Simulation summary

According to PET-MAD-S 1.6 (machine-learned potential), monoclinic Pt₄SiPb₃ [Pm, no. 6] (remark: doubtful: it relaxed to a cell whose proportions differ from the given one's by over 8%; without LO-TO splitting) has a highest-frequency Γ mode without LO–TO splitting of 354 cm^-1. According to PET-MAD-S 1.6 (machine-learned potential), AgNaF2 [R-3m] (remark: without LO-TO splitting) has a highest-frequency Γ mode without LO–TO splitting of 327 cm^-1. At the PET-OMAD-S (machine-learned potential) level, rhombohedral In₂Al₂Sb₃As [R3m, no. 160] (same cell size and shape as Ga₂Al₂Sb₃As) (remark: without LO-TO splitting) shows a highest-frequency Γ mode without LO–TO splitting of 382 cm^-1. At the PET-OMat-S (machine-learned potential) level, rhombohedral P₂MnFeO₆ [R3m, no. 160] (remark: without LO-TO splitting) shows a highest-frequency Γ mode without LO–TO splitting of 976 cm^-1. According to GFN1-xTB (tight binding), orthorhombic Al₆P₅As [Pmm2, no. 25] (remark: without LO-TO splitting) has a highest-frequency Γ mode without LO–TO splitting of 417 cm^-1. According to GGA-PBEsol, orthorhombic W₂MoO₉ [Cmmm, no. 65] (remark: without LO-TO splitting) has a highest-frequency Γ mode without LO–TO splitting of 964 cm^-1. According to PBE+D3(BJ), In2AlSb3 [P3m1] (remark: without LO-TO splitting) has a highest-frequency Γ mode without LO–TO splitting of 309 cm^-1. According to r²SCAN, a nanosheet of CdF₂ (uniaxial strain of +3.2% parallel to the shortest primitive vector, no Poisson relaxation) (remark: without LO-TO splitting) has a highest-frequency Γ mode without LO–TO splitting of 317 cm^-1. According to GGA-PBE, orthorhombic InGaAsSb [Pmm2, no. 25] (remark: without LO-TO splitting) has a highest-frequency Γ mode without LO–TO splitting of 213 cm^-1. At the GGA-PBEsol level, cubic Rb₂TaNbO₆ [Fm-3m, no. 225] (remark: without LO-TO splitting) shows a highest-frequency Γ mode without LO–TO splitting of 851 cm^-1. Experiment gives AlSb (F-43m) a highest zone-centre phonon of 319 cm⁻¹ (infrared reststrahlen reflectivity). At the GGA-PBE level, zinc-blende AlSb (remark: without LO-TO splitting) shows a highest-frequency Γ mode without LO–TO splitting of 304 cm^-1. According to r²SCAN, orthorhombic Sc₃AlN₄ [Cmmm, no. 65] (remark: without LO-TO splitting) has a highest-frequency Γ mode without LO–TO splitting of 710 cm^-1. At the GGA-PBE level, tetragonal CdCoO₂ [P4/mmm, no. 123] (remark: not the ground state; without LO-TO splitting) shows a highest-frequency Γ mode without LO–TO splitting of 432 cm^-1. According to GGA-PBEsol, β-CoGa (remark: doubtful: differences from other cells or methods may come from unequal k-meshes, smearings or other settings; without LO-TO splitting) has a highest-frequency Γ mode without LO–TO splitting of 245 cm^-1. At the GGA-PBE level, trigonal Cu₂ScGaO₄ [P-3m1, no. 164] (remark: without LO-TO splitting) shows a highest-frequency Γ mode without LO–TO splitting of 713 cm^-1. At the revPBE+D3(BJ) level, Al2TeSe [R3m] (remark: without LO-TO splitting) shows a highest-frequency Γ mode without LO–TO splitting of 457 cm^-1. According to GGA-PBEsol, tetragonal LaOF [P4/nmm, no. 129] (remark: without LO-TO splitting) has a highest-frequency Γ mode without LO–TO splitting of 488 cm^-1. According to EAM (force field), Co3Ag2Cu [P3m1] (remark: without LO-TO splitting) has a highest-frequency Γ mode without LO–TO splitting of 298 cm^-1. According to r²SCAN, orthorhombic WMo₃ [Cmmm, no. 65] (remark: without LO-TO splitting) has a highest-frequency Γ mode without LO–TO splitting of 262 cm^-1. At the GGA-PBEsol level, tetragonal BaCaZr₂O₆ [P4/mmm, no. 123] (same cell size and shape as BaSrZr₂O₆) (remark: without LO-TO splitting) shows a highest-frequency Γ mode without LO–TO splitting of 774 cm^-1. At the SevenNet-l3i5 (machine-learned potential) level, tetragonal PbGeTi₂O₆ [P4/mmm, no. 123] (remark: without LO-TO splitting) shows a highest-frequency Γ mode without LO–TO splitting of 787 cm^-1. At the MACE-MPA-0 (machine-learned potential) level, orthorhombic Al₄PAsSb₂ [Ama2, no. 40] (remark: without LO-TO splitting) shows a highest-frequency Γ mode without LO–TO splitting of 385 cm^-1. At the PET-OMat-S (machine-learned potential) level, Ga3Al3P4As2 [Pmm2] (remark: without LO-TO splitting) shows a highest-frequency Γ mode without LO–TO splitting of 444 cm^-1. According to GGA-PBEsol, orthorhombic Sn₂GeSiO₈ [Cmmm, no. 65] (-1.5% (010) biaxial strain, out-of-plane dimension fixed) (remark: without LO-TO splitting) has a highest-frequency Γ mode without LO–TO splitting of 841 cm^-1.